Computed values

Q: What does GGA-PBE give for ZrTiSiGe (space group Pmmm)?
A: The lowest zone-centre optic mode frequency (negative when imaginary) is 33.12 1/cm.

Q: What does GGA-PBEsol give for hcp Sc (+1.5% equibiaxial strain in (10-10)) (remark: without LO-TO splitting)?
A: The highest Γ-point phonon frequency is 222 1/cm.
Experiment gives unstrained Sc (P63/mmc) a highest zone-centre phonon of 230.5 cm⁻¹ (inelastic neutron scattering).

Q: What does GGA-PBE give for ordered Ta0.25Nb0.75N (space group Pm, No. 6) (under uniaxial strain of +0.5% in the [010] direction)?
A: The cell volume per atom is 13.1 Å^3/atom.

Task: estimate the r²SCAN result for Cu3Ni (space group Fm-3m, No. 225).
Answer: formation enthalpy 0.06 eV atom⁻¹

Task: estimate the LDA result for TaHfC2 (space group R-3m, No. 166) (constrained to the TiTaC2 lattice).
Answer: theoretical band gap Eg 0.00 eV

Task: estimate the PBE+D3(BJ) result for Mo2S2SeTe (space group P3m1, No. 156).
Answer: formation enthalpy -0.70 eV atom⁻¹

Task: estimate the SevenNet-l3i5+D3(BJ) (machine-learned potential) result for CdZn4S5 (space group R3m).
Answer: lowest zone-centre optic mode frequency (negative when imaginary) 35.97 1/cm

Task: estimate the GGA-PBEsol result for Nowotny–Juza ZnLiP.
Answer: unit-cell edge length a 5.662 Å, density ρ 3.781 g/cm³, average distance from each atom to its closest neighbor 2.452 Å, shortest Zn nearest-neighbour distance 2.452 Å and longest Zn–neighbour distance in the first coordination sphere 2.452 Å
As measured, it has a = 5.78 Å (antifluorite type).

Task: estimate the SCAN result for ordered W0.5Mo0.5O3 (space group P4/nmm, No. 129) (remark: doubtful).
Answer: harmonic mean of the directional hole effective masses 1.545 m0

Task: estimate the GGA-PBE result for AlCuAg2 (space group P-6m2, No. 187) (at 4 GPa).
Answer: cell volume per atom 15.3 Å^3/atom

Task: estimate the LAK result for CoPtMo2 (space group P3m1, No. 156).
Answer: net magnetization 0.39 μB/atom

Task: estimate the MACE-MPA-0 (machine-learned potential) result for MgLi2Si2O6 (space group R-3, No. 148).
Answer: cell volume per atom 10.7 Å^3/atom

Task: estimate the GGA-PBEsol result for rutile TiO2 (space group P4_2/mnm, No. 136) (+3.6% [110]/[001] shear strain).
Answer: theoretical band gap Eg 1.84 eV
When unstrained TiO2 (rutile, P42/mnm) is measured, the band gap is 3.0 eV (direct).

Task: estimate the SCAN result for Ru2BaSrO6 (space group P4/mmm, No. 123) (-1.5% equibiaxial strain in (001)).
Answer: electronic density of states near the Fermi level (within about 0.2 eV) 0.926 states/eV per atom and highest spin magnetic moment among all atomic sites 0.000 μ_B

Task: estimate the PET-OMAD-S (machine-learned potential) result for In4BP5 (space group Cm, No. 8).
Answer: cell volume per atom 22.0 Å^3/atom

Task: estimate the GGA-PBEsol result for HfCo2NiSi4 (space group Pm).
Answer: electronic density of states near the Fermi level (within about 0.2 eV) 0.540 states/eV per atom

Q: What does HSE06@PBE give for ordered In0.5Ga0.5S (space group R3m, No. 160) (-2% equibiaxial strain in (0001))?
A: The theoretical band gap Eg is 2.12 eV.

Task: estimate the optB88-vdW result for CsCl-type KBr (remark: without LO-TO splitting).
Answer: highest Γ-point phonon frequency 104 1/cm
Experimentally, KBr (Fm-3m) has a highest zone-centre phonon of 115 cm⁻¹ (film, far-infrared transmission).

Q: What does r²SCAN give for Au2Mn (space group I4/mmm, No. 139) (at 5 GPa)?
A: The net magnetization is 1.37 μB/atom.
Measurements on Au2Mn (tetragonal, I4/mmm) at ambient pressure find a saturation moment per atom of 1.16 μB (in a saturating field, field-induced ferromagnetic state, extrapolated to infinite field and 0 K, magnetization).

Task: estimate the r2SCAN+rVV10 result for NbTaNa2O6 (space group R3, No. 146) (remark: doubtful: it includes the strain energy of another functional's geometry).
Answer: formation enthalpy -2.89 eV atom⁻¹

Q: What does r2SCAN+rVV10 give for c-ZrO2?
A: The theoretical min. direct gap is 4.296 eV.
In experiments on ZrO2 (monoclinic, P21/c), the smallest direct gap is 5.3 eV (electron energy loss spectroscopy).

Q: What does optB88-vdW give for SnBrI (space group P3m1)?
A: The G_Hill is 7.40 GPa, the VRH Young's modulus is 19.20 GPa, the second-order elastic constant C11 is 30.27 GPa, the second-order elastic constant C12 is 10.35 GPa and the second-order elastic constant C13 is 10.89 GPa.

Q: What does GGA-PBE give for Al5Ta3 (space group Pmmm, No. 47) (-2% equibiaxial strain in (001))?
A: The longest Al–neighbour distance in the first coordination sphere is 3.025 Å and the lattice strain perpendicular to the (001) planes is 1.795 %.

Q: What does GGA-PBEsol give for Ni3PtSiGe3 (space group Pm, No. 6) (-1.6% equibiaxial strain in (001))?
A: The unit-cell edge length a is 5.286 Å, the b is 3.424 Å, the cell parameter along the c axis is 5.932 Å, the density ρ is 9.547 g/cm³, the average distance from each atom to its closest neighbor is 2.336 Å and the shortest Ge nearest-neighbour distance is 2.291 Å.

Task: estimate the GFN1-xTB (tight binding) result for Ga2AlP2As (space group P3m1) (+2% uniaxial strain along [1-100], other dimensions held).
Answer: E_strained − E_unstrained 3.154 meV per atom and stress along the uniaxial loading direction (positive for tension) 2.260 GPa

Q: What does PET-OMat-S+D3(BJ) (machine-learned potential) give for zinc-blende InP (space group F-43m) (+2.4% uniaxial strain along [001], other dimensions held)?
A: The E_strained − E_unstrained is 4.189 meV per atom and the stress along the uniaxial loading direction (positive for tension) is 2.136 GPa.

Q: What does PBE0@PBE give for LiCaHSnO4 (space group P2_1, No. 4)?
A: The theoretical min. direct gap is 5.116 eV.

Task: estimate the PBEsol+D3(BJ) result for tetragonal rutile SnO2.
Answer: theoretical band gap Eg 0.89 eV
Experiment gives it a band gap of 3.62 eV (300 K).

Task: estimate the MACE-MPA-0 (machine-learned potential) result for cubic perovskite BiKO3 (remark: without LO-TO splitting).
Answer: highest Γ-point phonon frequency 491 1/cm

Q: What does WC give for WVN2 (space group P4/mmm) (remark: doubtful)?
A: The electronic density of states near the Fermi level (within about 0.2 eV) is 0.710 states/eV per atom and the mean magnitude of the group velocity on the Fermi surface is 4.630 10⁵ m/s.

Task: estimate the vdW-DF-cx result for VNbN2 (space group P3m1, No. 156) (under uniaxial strain of -1% in the [1-100] direction) (remark: doubtful: the average over energy may be far from the value at the Fermi level itself, and can even change the other way).
Answer: electronic density of states near the Fermi level (within about 0.2 eV) 0.534 states/eV per atom

Task: estimate the PBE+D3(BJ) result for LuNbSe6 (space group Pm) (at 2 GPa).
Answer: electronic density of states near the Fermi level (within about 0.2 eV) 0.244 states/eV per atom